SbTe (P-3m1, #164)
functional: DFT (PBEsol)
volume per atom: 31.1 Å^3/atom

Ag2PdPbO4 (I-4m2, #119), at 1.5 gigapascals
functional: MACE-MPA-0 (machine-learned potential)
volume per atom: 13.9 Å^3/atom

MnFePtNi5 (P4/mmm, #123), -1% (100) biaxial strain
functional: DFT (PBEsol)
volume per atom: 11.3 Å^3/atom

La2Si2O7 (Cmc21)
functional: DFT (PBEsol)
volume per atom: 11.3 Å^3/atom
lab value: La2Si2O7 (P-1): volume 13.17 Å³/atom (diffraction)

MgB2TiO6 (R-3, #148)
functional: MACE-MPA-0 (machine-learned potential)
volume per atom: 9.4 Å^3/atom

ScVSi2 (Pmc21, #26)
functional: DFT (PBEsol)
volume per atom: 15.0 Å^3/atom

Sb2Se2Te (R3m), +2% biaxial strain in the (0001) plane
functional: PBE+D3(BJ)
volume per atom: 28.3 Å^3/atom
lab value: unstrained Sb2Se2Te (R3m): volume 28.79 Å³/atom (diffraction)

AuCu3-type ThSn3 (Pm-3m, #221), -3% (001) biaxial strain
functional: DFT (PBEsol)
volume per atom: 25.2 Å^3/atom
lab value: unstrained ThSn3 (Pm-3m): volume 26.31 Å³/atom (diffraction)

Cd5ZnSSe5 (Pm)
functional: DFT (PBE)
volume per atom: 28.0 Å^3/atom

Rb3TaO8 (I-42m, #121)
functional: vdW-DF-cx
volume per atom: 16.8 Å^3/atom
lab value: volume 16.76 Å³/atom (diffraction)

CsCl-type HfPt
functional: DFT (PBEsol)
volume per atom: 17.9 Å^3/atom
lab value: volume 16.85 Å³/atom (diffraction)

Be2LuN2Cl (P-6m2, #187)
functional: PET-OMAD-S+D3(BJ) (machine-learned potential)
volume per atom: 10.7 Å^3/atom

Co2NiSi6 (P-3m1), -1.2% biaxial strain in the (11-20) plane
functional: MACE-MPA-0 (machine-learned potential)
volume per atom: 12.9 Å^3/atom

ordered Mg0.5Zn0.5O (Pmmn, #59), +3.6% uniaxial deformation along [001]
functional: r2SCAN meta-GGA
volume per atom: 9.7 Å^3/atom

Al4PAs2Sb (Pmm2)
functional: DFT (PBEsol)
volume per atom: 23.7 Å^3/atom

CdGePAs (R3m, #160)
functional: optB88-vdW
volume per atom: 25.9 Å^3/atom

MgSnO2 (Imma, #74), Imma site ordering
functional: DFT (PBE)
volume per atom: 18.1 Å^3/atom

Ta5Ti2Ru7 (P4/mmm, #123)
functional: PET-OMat-S (machine-learned potential)
volume per atom: 15.6 Å^3/atom

InCoF4 (P-43m, #215)
functional: LAK
volume per atom: 17.3 Å^3/atom

CaAgAs (P63/mmc)
functional: PBE+D3(BJ)
volume per atom: 21.6 Å^3/atom
lab value: CaAgAs (P-62m): volume 21.32 Å³/atom (diffraction)

delta-MoN (P63mc), -2.4% biaxial strain in the (0001) plane
functional: DFT (PBE)
volume per atom: 9.8 Å^3/atom
lab value: unstrained MoN (P63mc): volume 10.01 Å³/atom (diffraction)

Mo6C5 (C2/m, #12)
functional: PET-OMat-S (machine-learned potential)
volume per atom: 10.9 Å^3/atom

ordered Sn0.25Si0.75C (P3m1, #156), +2.25% (0001) biaxial strain
functional: DFT-LDA
volume per atom: 11.9 Å^3/atom

ZrS2 (Fm-3m, #225)
functional: DFT (PBE)
volume per atom: 20.5 Å^3/atom

Sr3SiS (P3m1, #156), at 2 gigapascals
functional: PBE+SOC
volume per atom: 31.6 Å^3/atom

SrCaTi2O6 (I-42m, #121), at 6 gigapascals
functional: DFT-LDA
volume per atom: 10.8 Å^3/atom

bcc Mo
functional: DFT (PBE)
volume per atom: 15.8 Å^3/atom
lab value: volume 15.58 Å³/atom (diffraction)

Pb2InNbO6 (Amm2)
functional: MACE-MPA-0 (machine-learned potential)
volume per atom: 15.2 Å^3/atom

α-Zn3P2, -3% uniaxial deformation along [110]
functional: MACE-MPA-0+D3(BJ) (machine-learned potential)
volume per atom: 17.9 Å^3/atom
lab value: unstrained Zn3P2 (P42/nmc): volume 18.59 Å³/atom (diffraction)

Cd2Be2ZnTe5 (R3m, #160)
functional: DFT (PBEsol)
volume per atom: 27.9 Å^3/atom

HfGeSi4Sb8 (I-4, #82)
functional: DFT (PBEsol)
volume per atom: 25.9 Å^3/atom

Cd2HfZrO6 (Fm-3m, #225)
functional: DFT (PBEsol)
volume per atom: 13.6 Å^3/atom